- monoclinic WNiIr [P2<sub>1</sub>/m]: r2SCAN meta-GGA mean atomic volume 14 Å^3/atom
- hexagonal LiCN [P6<sub>3</sub>mc]: r2SCAN meta-GGA mean atomic volume 14 Å^3/atom; vs expt.: LiCN (Pnma): volume = 17.69 Å³/atom (diffraction)